Simulation summary

Compound  Symmetry  System  Theory  Remark  Result  lab value
SbInSe2  #160  on the lattice of AlInSe2  PBEsol  -  calculated band gap 0.00 eV  -
SrLaPt2As2  #164  -  PET-OMat-S (machine-learned potential)  without LO-TO splitting  top zone-centre optical mode 192 1/cm  -
Sc2Ru3Sn  P-3m1  -  LAK  -  mean density of states in a window of roughly ±0.2 eV centred on E_F 0.644 states/eV per atom  -
CrB-type ZrSi  -  +1.2% uniaxial strain along [010]  PET-OMat-S (machine-learned potential)  -  atomic volume 17.8 Å³/atom  unstrained ZrSi (Cmcm): volume = 17.49 Å³/atom (diffraction)